Within PET-OMat-S (machine-learned potential), Al₂CuTi in R3m, no. 160 is found to have a mean atomic volume of 15.3 A^3/atom.
Within DFT (PBEsol), GaBP₂ in P-4m2, no. 115 (under 5 GPa) is found to have a mean atomic volume of 14.9 A^3/atom.
Within DFT (PBE), NiPd₃Si₄ in R3, no. 146 is found to have a mean atomic volume of 13.9 A^3/atom.
When HgI (I4/mmm) is measured, the volume is 35.39 Å³/atom (diffraction). HgI in Fm-3m, no. 225 was studied in r²SCAN+D3(BJ) (remark: doubtful), where its mean atomic volume equals 33.2 A^3/atom.
MgCuO2 in Amm2 was studied in rev-vdW-DF2, where its mean atomic volume equals 10.4 A^3/atom.
NiCoFe in Amm2, no. 38 (biaxially strained by +3% in the (001) plane) was studied in DFT (PBEsol), where its mean atomic volume equals 11.0 A^3/atom.
Within PET-MAD-S 1.6 (machine-learned potential), Ti₂Hf₂CN₃ in Pmm2, no. 25 is found to have a mean atomic volume of 10.8 A^3/atom.
When BiCuS2 (Pnma) is measured, the volume is 21.81 Å³/atom (diffraction). Within PET-OMat-S (machine-learned potential), BiCuS₂ in P4/mmm, no. 123 is found to have a mean atomic volume of 21.0 A^3/atom.